Calculated properties

| Compound | Symmetry | System | Theory | Remark | Result | lab value |
|---|---|---|---|---|---|---|
| Mo2SSe2Te | P3m1 | P3m1 order with 4% unlike pairs | MACE-MPA-0+D3(BJ) (machine-learned potential) | - | volume 20.6 Å³/atom | - |
| NaCoO2 (sodium cobalt oxide) | Pmmn, no. 59 | - | PBEsol0 | - | net moment 0.50 μB/atom | - |
| TiSe2 (titanium diselenide) | - | freestanding sheet | rev-vdW-DF2 | - | work function 5.47 eV | - |
| NaH2As3O9 | P-1, no. 2 | - | SevenNet-l3i5 (machine-learned potential) | - | volume 12.4 Å³/atom | volume 11.56 Å³/atom (diffraction) |
| rock-salt aluminum arsenide | - | - | DFT (PBE) | - | density of states within about 0.4 eV of the Fermi level 0.393 states/eV per atom; energy relative to the zinc blende structure 283.1 meV/atom | - |
| HfTiB2 | Pmc2_1, no. 26 | +2% [100] uniaxial strain | PET-MAD-S 1.6 (machine-learned potential) | - | energy relative to the unstrained cell 5.778 meV/atom; uniaxial stress, positive in tension 7.796 GPa | - |
| GeSiO4 | C2/m | - | SevenNet-l3i5 (machine-learned potential) | - | energy relative to the Pmn21 order -1.153 meV/atom | - |
| WMoTe4 | P-6m2, no. 187 | - | DFT-LDA | - | computed band gap 0.73 eV | - |
| TiSiO4 (titanium orthosilicate) | Cmmm, no. 65 | - | PET-OMat-S (machine-learned potential) | - | bulk modulus 240 GPa | - |
| Ga2AlP3 | P3m1 | -1.2% biaxial strain in the (0001) plane | MACE-MPA-0+D3(BJ) (machine-learned potential) | - | volume 19.9 Å³/atom | - |
| NaMoS3 | Pm-3m, no. 221 | under 6 GPa pressure | rSCAN | - | volume 19.8 Å³/atom | - |
| α-lithia | - | biaxially strained by +1% in the (111) plane | DFT (PBE) | - | energy relative to the unstrained cell 0.858 meV/atom; mean in-plane stress, positive in tension 1.622 GPa | - |
| Au2WS4 | P-42m, no. 111 | +3% [110] uniaxial strain | PBE+D3(BJ) | - | computed band gap 0.68 eV | - |
| In2SeS | P-6m2 | +1% biaxial strain in the (0001) plane | rev-vdW-DF2 | - | computed smallest direct gap 0.204 eV | - |
| Ta3CN2 | Imm2, no. 44 | - | revPBE | - | density of states within about 0.4 eV of the Fermi level 0.233 states/eV per atom | - |
| GeSc2Se2Te2 | Imm2, no. 44 | -1.2% [001] uniaxial strain | DFT (PBE) | - | longest distance from Se to its first shell of neighbours 2.903 Å; mean transverse strain 0.126 % | - |
| SnSSe | - | freestanding sheet, in-plane uniaxial ε = -1.5%, ⊥ shortest lattice translation | PBEsol+D3(BJ) | - | computed band gap 0.73 eV | - |
| RbKTe3 | Cmc21 | - | DFT (PBEsol) | - | energy of formation -0.69 eV/atom | - |
| fcc rhodium metal | - | under 3 GPa pressure | PET-OMat-S (machine-learned potential) | - | volume 13.9 Å³/atom | Rh (Fm-3m) at ambient pressure: volume 13.75 Å³/atom (diffraction) |
| w-boron nitride | - | - | DFT (PBEsol) | - | volume 5.9 Å³/atom | BN (F-43m): volume 5.91 Å³/atom (diffraction) |
| Ni2MnGe | Fm-3m, no. 225 | same cell size and shape as Ni2MnSn | DFT (PBE) | - | density of states within about 0.2 eV of the Fermi level 0.717 states/eV per atom; mean Fermi velocity 3.992 10⁵ m/s; spin polarisation near the Fermi level -20.67 %; largest spin moment on one atom 3.635 μB | - |
| La2Y2N3F3 | Pm | -0.8% uniaxial strain along [001] | DFT (PBE) | - | mean electron mass 0.59 m_e | - |
| BaAl2ZrO6 | Imm2, no. 44 | - | MACE-MPA-0 (machine-learned potential) | - | energy of formation -3.04 eV/atom | - |
| Sn2CGe | Pmm2, no. 25 | - | DFT-LDA | - | density of states within about 0.2 eV of the Fermi level 0.456 states/eV per atom | - |
| FeTaO2Se2 | P2/m, no. 10 | +0.75% [001] uniaxial strain | DFT (PBEsol) | - | longest distance from Fe to its first shell of neighbours 2.140 Å; mean transverse strain -0.239 % | - |
| MnBiScTe4 | - | freestanding sheet | RPBE | doubtful | electron affinity 4.88 eV | - |
| double perovskite LiLa2RuO6 | - | - | HSE06@PBE | - | largest spin moment on one atom 1.926 μB | ordered moment 2.2 μB (for Ru, give or take 0.2, by neutron diffraction) |
| GaAl5P3As3 | P3m1, no. 156 | - | PET-OMat-S (machine-learned potential) | - | bulk modulus 72 GPa | - |
| Fe2Pt3Pd3 | P4mm, no. 99 | biaxially strained by +0.8% in the (001) plane | DFT (PBEsol) | - | strain normal to the (001) plane -0.987 % | - |
| tetragonal hafnia | - | biaxially strained by +2% in the (110) plane | DFT (PBEsol) | - | strain normal to the (110) plane -0.812 % | - |
| InAlPAs | P3m1 | - | MACE-MPA-0 (machine-learned potential) | - | lowest optical phonon at the zone centre (negative if imaginary) 80.96 cm⁻¹ | - |
| TiCoGe2 | Pmn21 | - | DFT (PBE) | - | energy of formation -0.22 eV/atom | - |